Simulation summary

Crystal & Symmetry & Case & observed & Method & Remark & Result \\
\hline
hexagonal LaBr3 & P63/m & -1.2% biaxial strain in the (0001) plane & - & vdW-DF2 & - & energy relative to the unstrained cell 0.854 meV/atom; mean in-plane stress, positive in tension -0.343 GPa \\
Na3As-type Na₃P & - & - & - & SevenNet-l3i5 (machine-learned potential) & without LO-TO splitting & highest zone-center phonon frequency 222 cm-1 \\
TiO2(B) & C2/m & +0.75% uniaxial strain along [010] & unstrained TiO2 (anatase, I41/amd): hole mass 0.8 m_e & vdW-DF-cx & doubtful & hole mass (harmonic mean over directions) 3.823 m_e \\
TiPbO₃ & R3m, #160 & lattice fixed to that of BaTiO₃ & - & WC & - & calculated band gap 2.61 eV \\
NbTaBi₂O₈ & Pm, #6 & -3% strain applied along the [100] axis & - & GGA-PBEsol & - & energy relative to the unstrained cell 3.268 meV/atom; uniaxial stress, positive in tension -2.251 GPa \\
PtCuGa & F-43m & on the lattice of PtCuNi & - & GGA-PBEsol & - & calculated band gap 0.00 eV \\
ferrite (Fe) & - & - & band gap 0 eV (a metal, no gap) & revTPSS & - & calculated band gap 0.00 eV \\
AuBr & F-43m, #216 & - & - & PBE+D3 & doubtful: the cell is unstable against strain in DFT & elastic constant C11 39.37 GPa; elastic constant C12 42.79 GPa; elastic constant C44 -92.32 GPa \\
Cd3ZnHgSeTe4 & C222 & - & - & GGA-PBEsol & doubtful: it includes the strain energy of another functional's geometry & formation energy -0.36 eV/atom \\
TiSiC₂ & P3m1, #156 & +1.5% (0001) biaxial strain, out-of-plane dimension fixed & - & GGA-PBEsol & - & hole mass (harmonic mean over directions) 0.360 m_e; energy relative to the unstrained cell 7.342 meV/atom; mean in-plane stress, positive in tension 6.721 GPa \\
Sn₂MoS₆ & C2/m, #12 & +2% strain along [100], no Poisson relaxation & - & rev-vdW-DF2 & - & density of states within about 0.2 eV of the Fermi level 0.457 states/eV per atom; spin polarisation near the Fermi level 37.35 %; largest spin moment on one atom 0.489 μB; energy relative to the unstrained cell 3.344 meV/atom; uniaxial stress, positive in tension 2.635 GPa \\
Ni₃Fe₂ & P-3m1, #164 & (0001)-plane biaxial strain: -1.5% & - & WC & - & density of states within about 0.2 eV of the Fermi level 1.201 states/eV per atom; spin polarisation near the Fermi level -51.56 %; largest spin moment on one atom 2.424 μB \\
Hf₂N₂O & Cmc2₁, #36 & - & - & vdW-DF & - & formation energy -2.32 eV/atom \\
half-Heusler MnPdSb & F-43m & - & ordered moment 3.95 μB (half-Heusler, for Mn, spin moment only, XMCD sum rules) & GGA-PBE & - & density of states within about 0.2 eV of the Fermi level 0.307 states/eV per atom; mean Fermi velocity 7.499 10⁵ m/s; spin polarisation near the Fermi level 48.24 %; largest spin moment on one atom 3.933 μB \\
Ga₂In₄Se₅S & - & isolated sheet, -1.5% in-plane biaxial strain & - & PBE+D3 & - & hole mass (harmonic mean over directions) 2.620 m_e \\
Ag₂Li & P2/m, #10 & - & - & DFT-LDA & - & bulk modulus 66 GPa \\
Al₂CS & R3m, #160 & - & - & DFT-LDA & - & lattice constant a 3.409 Å; lattice constant c 17.87 Å; density 2.715 g/cm³; mean distance to the nearest neighbour 2.019 Å; shortest distance from C to its first shell of neighbours 1.889 Å; longest distance from C to its first shell of neighbours 2.002 Å \\
Be₃Cd₃SSe₅ & P3m1, #156 & - & - & PET-OMAD-S (machine-learned potential) & - & volume 21.7 Å³/atom \\
Al₄MgCdO₈ & F-43m, #216 & - & - & GGA-PBE & - & formation energy -2.70 eV/atom \\
KLaTi2Se6 & P4/mmm & - & - & PET-OMat-S (machine-learned potential) & - & lowest optical phonon at the zone centre (negative if imaginary) -146.5 cm⁻¹ \\
Pb2AlNbO6 & P4/mmm & - & - & DFT-LDA & without LO-TO splitting & highest zone-center phonon frequency 739 cm-1 \\
antiperovskite Sr3SnO & Pm-3m & -2% uniaxial strain along [110] & - & PET-MAD-S 1.6 (machine-learned potential) & without LO-TO splitting & highest zone-center phonon frequency 271 cm-1 \\
Be2AsI & P3m1 & - & - & DFT-LDA & - & elastic constant C13 7.12 GPa; elastic constant C33 40.96 GPa; elastic constant C44 10.01 GPa; Poisson's ratio (Hill average) 0.250 \\
δ-Al₃Ni₂ & P-3m1, #164 & - & - & GGA-PBE & - & density of states within about 0.2 eV of the Fermi level 0.269 states/eV per atom; Drude plasma energy (mean over directions) 5.333 eV; Drude plasma energy (in the basal plane) 5.681 eV; Drude plasma energy (along c) 4.557 eV; resistivity times mean free path, ρλ (mean over directions) 13.48 10⁻¹⁶ Ω m²; resistivity times mean free path, ρλ (in the basal plane) 11.94 10⁻¹⁶ Ω m² \\
ZnCaCd₂Mg₂Se₆ & Cm, #8 & - & - & MACE-MPA-0+D3(BJ) (machine-learned potential) & - & lowest optical phonon at the zone centre (negative if imaginary) 23.43 cm⁻¹ \\
In₃PAsSb & Cm, #8 & -1.5% strain applied along the [100] axis & - & GGA-PBEsol & - & energy relative to the unstrained cell 1.932 meV/atom; uniaxial stress, positive in tension -1.261 GPa \\
PbSb2O6-type SrSb₂O₆ & P-31m, #162 & (0001)-plane biaxial strain: -1.2% & unstrained SrSb2O6 (P-31m): band gap 5.0 eV (powder, optical) & PBE0@PBE & - & calculated band gap 5.46 eV \\
MnPtGa & F-43m & - & - & GGA-PBEsol & not the ground state; without LO-TO splitting & highest zone-center phonon frequency 197 cm-1 \\
orthorhombic tridymite (SiO₂) & C222₁, #20 & +1.5% strain applied along the [010] axis & unstrained SiO2 (P42/mnm): optical gap 8.75 eV (single crystal, 290 K, optical absorption threshold) & HSE06@PBE & - & calculated smallest direct gap 7.409 eV \\
SiGe & Cm, #8 & (001)-plane biaxial strain: +2% & - & GFN1-xTB (tight binding) & - & volume 23.7 Å³/atom \\
SnGe₃S₄ & Pm, #6 & -0.5% strain applied along the [100] axis & - & optB88-vdW & - & volume 23.2 Å³/atom \\
MnBiO₃ & R3m, #160 & (11-20)-plane biaxial strain: -1% & - & PET-OMat-S (machine-learned potential) & - & energy relative to the unstrained cell 1.405 meV/atom; mean in-plane stress, positive in tension -1.688 GPa \\